Calculated properties

| crystal | space group | case | experiment | functional | volume [Å³/atom] |
|---|---|---|---|---|---|
| Re3Ru5 | Pmm2 | - | - | LDA | 13.6 |
| NbWGeSi3 | Amm2 | - | - | PBEsol | 14.3 |
| magnesium tin nitride | P3m1, #156 | -2% biaxial strain in the (0001) plane | - | PBE | 14.0 |
| MoN2Nb | Imm2, #44 | -1.5% biaxial strain in the (001) plane | - | r²SCAN | 10.3 |
| wurtzite beryllium monoxide | - | - | volume 6.90 Å³/atom (diffraction) | PBEsol | 6.9 |
| O4SiSn | C2221, #20 | - | - | SevenNet-l3i5 (machine-learned potential) | 17.5 |
| Mo3S6Te2W | Imm2, #44 | -1.5% biaxial strain in the (010) plane | - | rev-vdW-DF2 | 19.6 |
| GeSn | Imm2, #44 | - | - | PBE | 29.8 |
| tetrataenite (FeNi) | - | - | volume 11.49 Å³/atom (diffraction) | EAM (force field) | 11.3 |
| calcium zirconium trioxide | Cm, #8 | -2.4% biaxial strain in the (010) plane | unstrained CaZrO3 (Pm-3m): volume 12.99 Å³/atom (diffraction) | r²SCAN | 12.7 |
| Fe2CoCu | Pmmm | - | - | PBEsol | 11.0 |
| CoMn2NiSb2 | R3m, #160 | +1.6% biaxial strain in the (11-20) plane | - | MACE-MPA-0 (machine-learned potential) | 17.4 |
| O3SbTl | R-3, #148 | - | O3SbTl (P6322): volume 17.40 Å³/atom (diffraction) | CHGNet 0.3.0 (machine-learned potential) | 17.3 |
| AlIn3N6Sc2 | P31m, #157 | - | - | LDA | 13.7 |
| CdSSeZn | Pmm2, #25 | at 1.5 GPa | - | PBEsol | 23.0 |
| NbO5Ta | P2/m, #10 | +0.75% biaxial strain in the (001) plane | - | PBE | 18.0 |
| SSe2Zn3 | P-3m1, #164 | at 3 GPa | - | PBE | 17.8 |
| tetragonal WSi2 | I4/mmm | - | volume 13.48 Å³/atom (diffraction) | PBEsol | 13.4 |
| F12K2LiV3 | R-3m, #166 | - | - | PBE+U | 16.0 |
| RuSi2 | Fm-3m, #225 | - | - | rSCAN | 14.9 |
| Ge6Mn6Tm | P6/mmm, #191 | - | volume 14.72 Å³/atom (diffraction) | PBE | 14.5 |
| B2CrW | Amm2, #38 | - | - | LDA | 9.1 |
| AuCoMn2P2 | Pmn21, #31 | - | - | PET-OMat-S (machine-learned potential) | 13.4 |
| As7In8P | I-42m, #121 | at 1 GPa | - | MACE-MPA-0+D3(BJ) (machine-learned potential) | 27.9 |
| trimagnesium dibismuthide | Pn-3m, #224 | - | - | SevenNet-0 (machine-learned potential) | 32.3 |
| GeSiTiV | Pm, #6 | +1.6% biaxial strain in the (010) plane | - | PET-MAD-S 1.6 (machine-learned potential) | 14.6 |
| Hf3NbO8 | Amm2 | +2.25% biaxial strain in the (001) plane | - | CHGNet 0.3.0 (machine-learned potential) | 11.6 |
| Al2CoIr | Fm-3m, #225 | - | - | PBEsol | 12.4 |
| BaO6PbZr2 | I-42m, #121 | - | - | MACE-MPA-0 (machine-learned potential) | 15.0 |
| NbP2Ta | Pc, #7 | - | - | PBEsol | 15.5 |
| Al3EuGa | I-4m2, #119 | +2% biaxial strain in the (001) plane | - | PBEsol | 20.8 |
| FeLa2MnO6 | P4/mmm, #123 | - | - | PBE | 11.7 |